DFT results

With PBE+U, we obtain for Mn₇SnO₁₂ [#148] an average volume per atom of 10.7 Å³/atom.
Experiment gives CaSi (Cmcm) a volume of 24.22 Å³/atom (diffraction). With DFT-PBE, we obtain for CrB-type CaSi [Cmcm] an average volume per atom of 23.7 Å³/atom.
With PET-MAD-S 1.6 (machine-learned potential), we obtain for CaGeMoO₆ [#149] an average volume per atom of 12.3 Å³/atom.
Experiment gives unstrained RbO4Cl (F-43m) a volume of 18.65 Å³/atom (diffraction). With PET-OMAD-S (machine-learned potential), we obtain for RbO4Cl [F-43m] (-1.2% biaxial strain in the (001) plane) an average volume per atom of 18.4 Å³/atom.
Calculations on NbCuCoAg [#47] with MACE-MPA-0 (machine-learned potential) yield an average volume per atom of 14.7 Å³/atom.
With DFT (LDA), we obtain for MgCd₂S₃ [#186] (at 6 GPa) an average volume per atom of 21.9 Å³/atom.
With MACE-MPA-0 (machine-learned potential), we obtain for Ga₂NP [#156] an average volume per atom of 16.1 Å³/atom.
Experimentally, Ta (P-421m) has a volume of 18.34 Å³/atom (diffraction). Calculations on hexagonal close-packed tantalum with RPBE yield an average volume per atom of 19.1 Å³/atom.
Calculations on W₃Ge₂Si₄ [#42] with SevenNet-l3i5 (machine-learned potential) yield an average volume per atom of 14.3 Å³/atom.
Calculations on In₄PAs₂Sb [#25] with GFN1-xTB (tight binding) yield an average volume per atom of 29.0 Å³/atom.
With MACE-MPA-0 (machine-learned potential), we obtain for Eu₂SnTiO₆ [#123] an average volume per atom of 13.1 Å³/atom.
Calculations on Mg14SiAs [Amm2] with SevenNet-l3i5 (machine-learned potential) yield an average volume per atom of 21.9 Å³/atom.